DFT results

orthorhombic ordered YNi4Si0.5Ge0.5 [Immm, No. 71] / PET-OMat-S (machine-learned potential) / average volume per atom 13.8 Å3/atom
Sr2Zn6Ga3, (10-10) film, about 13 Å thick (on the ordered crystal's own axes), with Al for the outermost Ga / DFT (PBEsol) / work function 3.35 eV
Mn3Zn2Ga2 [C2/m], (100) surface, 4.5 Å film / DFT (PBEsol) / surface energy γ 1.54 J m⁻²
monoclinic ordered Hf0.5Ti1.5NbC3 [C2/m, No. 12], Cl atom occupying a C lattice site (ClC) (site 2 of 2), 1/18 substitution / HSE06 hybrid DFT (remark: doubtful: it includes the strain energy of another functional's geometry) / substitution energy E_sub 1.60 eV
ScWF6 [Fm-3m], neutral W vacancy, 32-atom cell / r2SCAN meta-GGA / average displacement of first-nearest-neighbor atoms away from the defect site 0.171 angstrom / max. displacement of host atoms 0.171 angstrom
YPt2In, (010) film, about 9 Å thick (on the ordered crystal's own axes) / HSE06 hybrid DFT / work function 4.13 eV
Heusler Co2MnGa [Fm-3m, No. 225], vanadium atom occupying a Co lattice site, 1/16 substitution / DFT (PBEsol) (remark: doubtful) / substitution energy E_sub 0.46 eV
tetragonal CaRhN [P4/mmm, No. 123] / N12 / computed band gap Eg 0.00 eV
tetragonal Ti5MoCo4 [P4/mmm, No. 123], Zr atom occupying a Ti lattice site (ZrTi) (site 2 of 3), 1/20 substitution / r2SCAN meta-GGA / unit-cell edge length a 3.042 angstrom / c-axis lattice parameter 14.70 angstrom / doped-site bond distance d_avg, averaged over the 14 nearest neighbours 2.803 angstrom / relative change in volume per atom 1.119 %
tetragonal SrMgLaIn(1 1 0) slab [P4mm, No. 99], slab thickness = 8.4 Å / r2SCAN meta-GGA / work function 3.10 eV
tetragonal In2SbBi [P-4m2, No. 115], neutral Bi antisite on the Sb site (BiSb), simulation box of 32 atoms / r2SCAN meta-GGA / computed highest occupied to lowest unoccupied eigenvalue gap 0.000 eV
monoclinic YNbO4(0 1 0) slab [P2/c, No. 13], slab thickness = 5.4 Å / MACE-MPA-0 (machine-learned potential) / surface energy γ 1.06 J m⁻²
hexagonal PbAt2 [P63mc, No. 186], 2D slab, 4-layer-thick film / mBEEF / average electron effective mass 0.20 m0
orthorhombic ordered In0.6Al0.4As0.8Sb0.2(0 1 0) slab [Imm2, No. 44], slab thickness = 4.3 Å / HSEsol+SOC / E_vac − E_VBM 5.19 eV
orthorhombic MgCd2Te3(1 1 0) slab [Cmc21, No. 36], slab thickness = 9.0 Å / r2SCAN meta-GGA / surface energy γ 0.28 J m⁻²
LaRu2GeP [I4mm], (100) surface, 8.3 Å film / HSE06 hybrid DFT / D(E) averaged from about 0.2 eV below to about 0.2 eV above EF 0.312 states/eV per atom
tetragonal UGeTe(1 0 0) slab [I4/mmm, No. 139], slab thickness = 6.1 Å / DFT-LDA / magnetization M 0.67 μB/atom
orthorhombic CdTe(0 0 1) slab [Pnma, No. 62], slab thickness = 7.7 Å / HSE06 hybrid DFT / nearest-neighbor distance averaged over all atoms 2.782 angstrom / slab thickness between the outermost nuclei 5.706 angstrom / shortest interatomic distance 2.727 angstrom
trigonal AlBN2 [P3m1, No. 156] / DFT-LDA / computed band gap Eg 4.18 eV
o-SiP2 [Pnma, No. 62] / DD-RSH-CAM / computed maximum gap around the Fermi energy 1.977 eV / computed highest occupied to lowest unoccupied eigenvalue gap 1.977 eV [experiment: optical gap = 2.06 eV (5.5 K, A-exciton photoluminescence)]
hexagonal Mg3Y3Rh2Zn [P-62m, No. 189] / r2SCAN+D3(BJ) / average volume per atom 20.7 Å3/atom
triclinic Mg6FePd5In2 [P1, No. 1], short dopant–dopant distance / SOGGA (remark: doubtful: it includes the strain energy of another functional's geometry) / defect pairing energy (negative when pairing is favourable) -0.362 eV
tetragonal Ag8As(1 0 0) slab [I4/mmm, No. 139], slab thickness = 8.7 Å / HSE06 hybrid DFT (remark: doubtful: it includes the strain energy of another functional's geometry) / surface energy γ 0.83 J m⁻²
tetragonal Mg3La4Ag [P4/mmm, No. 123], neutral N at an interstitial site (N_i), simulation box of 32 atoms / r2SCAN-L / D(E) averaged from about 0.4 eV below to about 0.4 eV above EF 0.962 states/eV per atom
trigonal Mg3Y3PdAuCu [P3, No. 143], neutral native Y interstitial (Y_i), 27-site supercell, all Δμ = 0 relative to the elemental phases / AM05 (remark: doubtful: it includes the strain energy of another functional's geometry) / formation energy E_f 2.68 eV
orthorhombic KPbF2Br(1 1 0) slab [Cmcm, No. 63], slab thickness = 10.8 Å / optB86b-vdW / electron affinity 1.76 eV
orthorhombic CaPtAuAl2 [Fmm2, No. 42] / DFT (PBEsol) / bulk modulus K 97 GPa
Y6Zn5Al [Cmmm], neutral Zn vacancy (site 3 of 3), 36-atom cell / HSE12s / D(E) averaged from about 0.4 eV below to about 0.4 eV above EF 0.676 states/eV per atom
trigonal Mg3Au [P31m, No. 157], Ag atom occupying an Au lattice site (AgAu), 1/18 substitution / DFT (PBEsol) / unit-cell edge length a 8.052 angstrom / c-axis lattice parameter 8.462 angstrom / doped-site bond distance d_avg, averaged over the 11 nearest neighbours 2.941 angstrom / relative change in volume per atom 0.185 %
monoclinic Bi2O2Se(1 0 0) slab [C2/c, No. 15], slab thickness = 8.3 Å / HSE06 hybrid DFT / E_vac − E_VBM 4.99 eV [experiment: Bi2O2Se (I4/mmm): ionisation energy = 5.1 eV (n-type, valence band level)]
trigonal SrYPt2P2 [P-3m1, No. 164], S atom occupying a P lattice site (SP), 1/8 substitution / PBEsol+D3(BJ)-ATM / D(E) averaged from about 0.4 eV below to about 0.4 eV above EF 0.286 states/eV per atom
Cs4RuO4 [C2/m] / MACE-MPA-0 (machine-learned potential) / G_VRH 9.48 GPa / Young's modulus (Voigt–Reuss–Hill average) 25.09 GPa / VRH Poisson's ratio 0.323 / longitudinal wave speed cL in a polycrystal 2.692 km/s / shear sound speed (polycrystalline) 1.376 km/s / Debye characteristic temperature from elastic data 155.6 K